With r²SCAN, we obtain for trigonal Hf2Co2SnSb (P321) a cell volume per atom of 17.2 Å³/atom.

Calculations on HfSn2O6 (P42/mnm) with r²SCAN yield a cell volume per atom of 12.3 Å³/atom.

With r2SCAN+rVV10, we obtain for rhombohedral InSbTe3 (R3m) a cell volume per atom of 32.1 Å³/atom.

With r²SCAN, we obtain for tetragonal Li2HgGeSe4 (P-42m) a cell volume per atom of 24.9 Å³/atom.

Calculations on Ba3Sr3Au4Al4O10 (R3) with r²SCAN yield a cell volume per atom of 18.8 Å³/atom.

With r²SCAN, we obtain for ScHfTiN3 (P3m1) a cell volume per atom of 10.8 Å³/atom.

Calculations on triclinic Cs3KHf2O6 (P-1) with r²SCAN yield a cell volume per atom of 20.6 Å³/atom.

With r²SCAN, we obtain for tetragonal DyBi2O4I (P4/mmm) a cell volume per atom of 18.5 Å³/atom. Measurements on it find a volume of 18.23 Å³/atom (diffraction).

With r2SCAN+rVV10, we obtain for monoclinic TaOBr3 (C2/m) a cell volume per atom of 25.8 Å³/atom.

Calculations on KMg2ScSe2S2 (P-3m1) with r²SCAN yield a cell volume per atom of 24.4 Å³/atom.

With r²SCAN, we obtain for Co3BO6 (Pnma) a cell volume per atom of 8.5 Å³/atom.

Calculations on tetragonal HfNb2VC3N (P4/mmm) with r²SCAN yield a cell volume per atom of 11.0 Å³/atom.